First-principles data

| Formula | Symmetry | System | observed | Functional | V/N [A^3/atom] |
|---|---|---|---|---|---|
| Pb7SnS6Se2 | P2/m | +3% biaxial strain in the (100) plane | - | MACE-MPA-0 (machine-learned potential) | 29 |
| tantalum chromium carbide (Ta$_{4}$Cr$_{2}$C$_{3}$) | P3m1, No. 156 | - | - | PET-OMat-S (machine-learned potential) | 13 |
| W$_{2}$Au intermetallic | C2/m, No. 12 | - | - | DFT-r2SCAN | 16 |
| AlGa$_{6}$As$_{6}$Sb | R3m, No. 160 | - | - | PET-MAD-S 1.6 (machine-learned potential) | 24 |
| potassium barium arsenide (KBaAs) | P$\bar{6}$2m, No. 189 | - | - | DFT-PBEsol | 34 |
| Ti$_{5}$Ir$_{3}$Ga$_{2}$ intermetallic | P3m1, No. 156 | - | - | PET-OMat-S (machine-learned potential) | 16 |
| Mg2Al2FeS6 | C2/m | - | - | DFT-r2SCAN | 18 |
| arsenic(III) sulfide (As$_{2}$S$_{3}$) | P$\bar{1}$, No. 2 | under uniaxial strain of +1% in the [010] direction | unstrained As2S3 (P-1): volume = 24.42 Å³/atom (diffraction) | rev-vdW-DF2 | 24 |